Crystal & Space group & Case & Theory & Remark & Result & experimental value \\
\hline
Mg2Pb & Fm-3m & - & DFT (LDA) & - & V/N 26 Å^3/atom & volume = 26.38 Å³/atom (293 K, diffraction) \\
VCl2 & C2/m & (001) biaxial strain, ε = -2% & PBE+D3(BJ) & - & calculated band gap 1.3 eV & - \\
GeSi2 & Cm & at 4 GPa & DFT-HSE06 & - & calculated minimum direct band gap 1.085 eV & - \\
In2BSb3 & Imm2 & -2.4% [001] uniaxial strain & DFT-r2SCAN & - & V/N 28 Å^3/atom & - \\
ZnSiN2 & R3m & - & PBEsol0 & - & calculated minimum direct band gap 2.676 eV & - \\
In2O & Pn-3m & - & WC & - & electronic DOS in a window of about ±0.2 eV centered on the Fermi energy 0.545 states/eV per atom & - \\
SnSiO4 & Cmmm & - & CHGNet 0.3.0 (machine-learned potential) & - & K0 213 GPa & - \\
CdZnSn2Sb4 & Aem2 & - & MACE-MPA-0 (machine-learned potential) & - & arithmetic mean of the Voigt and Reuss shear moduli 11.32 GPa; Young's modulus (Voigt–Reuss–Hill average) 30.96 GPa; Γ-point frequency of the computational cell's topmost phonon branch 175.8 1/cm; relative energy vs. I-4 ordering 18.26 meV/atom; polycrystalline Poisson's ratio ν (Hill average) 0.368; polycrystalline P-wave velocity 3.144 km s⁻¹ & - \\
Pt3NiAl4 & R3 & (0001) biaxial strain, ε = +1.2% & EAM (force field) & - & elastic strain energy 1.480 meV/atom; avg. in-plane stress (+ = tension) 1.388 GPa & - \\
Hf2Zr5N7 & R-3m & - & SevenNet-0 (machine-learned potential) & - & arithmetic mean of the Voigt and Reuss shear moduli 98.69 GPa; Young's modulus (Voigt–Reuss–Hill average) 263.5 GPa; elastic constant C11 392.3 GPa; elastic constant C12 193.5 GPa; elastic constant C13 215.7 GPa; elastic constant C33 363.3 GPa & - \\
diamond cubic Pb & - & - & DFT-r2SCAN & - & electronic DOS in a window of about ±0.2 eV centered on the Fermi energy 0.250 states/eV per atom; mean carrier speed at the Fermi energy 8.793 10⁵ m/s; arithmetic mean of the Voigt and Reuss shear moduli 9.66 GPa; Young's modulus (Voigt–Reuss–Hill average) 26.19 GPa; elastic constant C11 37.67 GPa; elastic constant C12 26.33 GPa & Pb (Fm-3m): Young's modulus = 16 GPa (thin rod); Pb (fcc, Fm-3m): shear modulus = 5.5 GPa \\
BaNi5As3 & Cmcm & - & DFT-PBE & - & maximum local spin moment 0.000 μ_B & - \\
VNbO4 & P-421m & no spin & PBE+U & doubtful: it includes the strain energy of another functional's geometry & energy difference E − EFM (reference initialized as FM) 1478 meV per V atom & - \\
2H-WSe2 & - & under uniaxial strain of +1.6% in the [1-100] direction, other dimensions fixed & GW (G0W0 from PBE) & - & calculated band gap 1.2 eV & unstrained WSe2 (P63/mmc): band gap = 1.16 eV (single crystal, indirect, photocurrent spectroscopy) \\
ScNbH2 & Pmmm & +1.2% biaxial strain in the (100) plane & DFT-PBE & without LO-TO splitting & highest optical phonon frequency at Γ 1382 1/cm & - \\
Pb2SnGeF8 & P4mm & - & r2SCAN+rVV10 & - & enthalpy of formation -2.5 eV atom⁻¹ & - \\